First-principles data

At the LDA level, Ge₂In₂STe₄ (space group Cm) shows a volume of 27.0 Å³/atom.
According to GGA-PBEsol, perovskite-type NbRbO₃ (space group Amm2) has a volume of 13.4 Å³/atom. In experiments on it, the volume is 13.63 Å³/atom (300 K, diffraction).
At the EAM (force field) level, NiPt₂Co (space group P3m1) (biaxially strained by +1.5% in the (0001) plane) shows a volume of 13.1 Å³/atom.
According to PET-OMat-S (machine-learned potential), NiPtCoMn (space group Pmmm) (biaxially strained by +4.5% in the (001) plane) has a volume of 13.1 Å³/atom.
According to optB88-vdW, Al₂PdLi (space group Fm3̄m) has a volume of 14.2 Å³/atom. Experiment gives it a volume of 13.81 Å³/atom (diffraction).
According to CHGNet 0.3.0 (machine-learned potential), Sc₂LuLaO₆ (space group P3̄m1) (biaxially strained by +1% in the (0001) plane) has a volume of 14.5 Å³/atom.
At the MACE-MPA-0 (machine-learned potential) level, cubic ZrBaO₃ (ε_[111] = -1%, uniaxial) shows a volume of 15.4 Å³/atom. In the lab, unstrained ZrBaO3 (Pm-3m) shows a volume of 14.73 Å³/atom (diffraction).
At the PET-MAD-S 1.6 (machine-learned potential) level, AlInNSb (space group P3m1) shows a volume of 21.6 Å³/atom.
At the LDA level, BiIn (space group P4/nmm) shows a volume of 28.4 Å³/atom. Measurements on it find a volume of 29.88 Å³/atom (diffraction).
According to GGA-PBEsol, Ni₃PdPt₂Fe₂ (space group Pmm2) (ε_[001] = -1.5%, uniaxial) has a volume of 12.5 Å³/atom.
At the PW91 level, AlN (space group Fm3̄m) (at a pressure of 3 GPa) shows a volume of 8.3 Å³/atom. When AlN (P63mc) at ambient pressure is measured, the volume is 10.43 Å³/atom (diffraction).
At the WC level, Zn₅MgSe₃Te₃ (space group P3m1) shows a volume of 26.7 Å³/atom.
At the GGA-PBEsol level, MnPtPdNi (space group Pmmm) shows a volume of 13.2 Å³/atom.
At the PET-OMAD-S (machine-learned potential) level, V₂Nb₂TaN₅ (space group R3m) (at a pressure of 4 GPa) shows a volume of 9.6 Å³/atom.
According to r²SCAN+rVV10, MgPbSe₂ (space group Cm) has a volume of 26.9 Å³/atom.
At the MACE-MPA-0 (machine-learned potential) level, Al₂Cu₅Ni (space group R3̄m) (biaxially strained by -2% in the (112̄0) plane) shows a volume of 12.0 Å³/atom.